{"formula": "RhNi7As7Se8S", "sg": "#1", "case": "(100) surface, slab: large", "xc": "BEEF-vdW, on RPBE's structures", "adsorption energy of H by BEEF-vdW [eV]": -0.22}
{"formula": "CsTaTeO6", "sg": "P4122", "xc": "GGA-PBEsol", "formation energy [eV/atom]": -2.04}
{"formula": "calcite-type GaBO3", "lab value": "volume 8.53 Å³/atom (100 K, diffraction)", "xc": "r2SCAN0", "volume [Å³/atom]": 8.4}
{"formula": "Ni2Fe5Nb4Si", "sg": "#12", "case": "(111) surface", "xc": "r2SCAN meta-GGA", "surface energy [J/m2]": 2.66}
{"formula": "TaHfSi2", "sg": "#11", "xc": "r2SCAN meta-GGA", "net magnetic moment [μB/atom]": 0.00}
{"formula": "YLaSiPoO4", "sg": "#57", "xc": "r2SCAN meta-GGA", "bulk modulus [GPa]": 106}
{"formula": "PtHfS4", "sg": "P-3m1", "case": "(0001) surface", "xc": "r2SCAN+rVV10", "surface energy [J/m2]": 0.17}
{"formula": "Mo3NbO11", "sg": "#160", "xc": "r2SCAN meta-GGA", "remark": "the magnetic order is undecided", "largest atomic moment [μB]": 0.37, "magnetisation [T]": 0.05, "size of the spin polarisation at Fermi level [%]": 87, "lead of parallel spins over the best other order [meV per magnetic atom]": 0.0}
{"formula": "Ba13W10O39", "sg": "R-3m", "case": "(0001) surface", "xc": "r2SCAN meta-GGA", "remark": "on (0001), next to Ba and O", "barrier to splitting gaseous H2 in r2SCAN [eV]": 2.4, "transition-state energy for splitting H2 in r2SCAN [eV]": 2.40}
{"formula": "ScBiO3", "sg": "#15", "case": "neutral vacancy on the Bi sublattice", "xc": "r2SCAN meta-GGA", "change of the net moment by a vacancy [μB]": 1}
{"formula": "Bi18In4BeZr30N", "sg": "#157", "xc": "GGA-PBEsol", "net magnetic moment [μB/atom]": 0.00}
{"formula": "Bi4AuTe3", "sg": "R-3m", "xc": "r2SCAN+D4, for its lowest face", "surface energy [J/m²]": 0.24, "work function [eV]": 4.13}